[SevenNet-l3i5 (machine-learned potential)] Ca2VTeO6 (C2/m): cell volume per atom = 12.8 Å3/atom
[DFT-PBE] PbGaSnH (P3m1): cell volume per atom = 21.9 Å3/atom
[DFT-PBEsol] Ag2InAlSe4 (Fmm2): cell volume per atom = 25.6 Å3/atom
[PET-MAD-S 1.6 (machine-learned potential)] ordered In0.5Ga0.5As0.5Sb0.5 (Pmm2), under biaxial strain of -2.4% in the (001) plane: cell volume per atom = 27.9 Å3/atom
[MACE-MPA-0 (machine-learned potential)] Fe2Pt (R32): cell volume per atom = 13.6 Å3/atom
[PBE+D3] trigonal Te (P3221): cell volume per atom = 33.4 Å3/atom; vs observed: volume = 34.00 Å³/atom (diffraction)
[DFT-PBEsol] ordered Mg0.5Zn0.5O (R-3m): cell volume per atom = 9.5 Å3/atom
[PBE+D3(BJ)] InGa7Se4S4 (Cm), -2% uniaxial strain along [010]: cell volume per atom = 23.3 Å3/atom
[PET-OMAD-S (machine-learned potential)] PdCoSi2 (P2_1/m), uniaxial strain ε = +1.5% along [100]: cell volume per atom = 13.0 Å3/atom
[DFT-r2SCAN] ZrSi5Ge6 (P3m1): cell volume per atom = 22.5 Å3/atom
[MACE-MPA-0 (machine-learned potential)] Cd7S5Se2 (R3m), under biaxial strain of -1.5% in the (0001) plane: cell volume per atom = 26.9 Å3/atom
[r2SCAN+rVV10] Heusler TiRu2Al (Fm-3m): cell volume per atom = 13.8 Å3/atom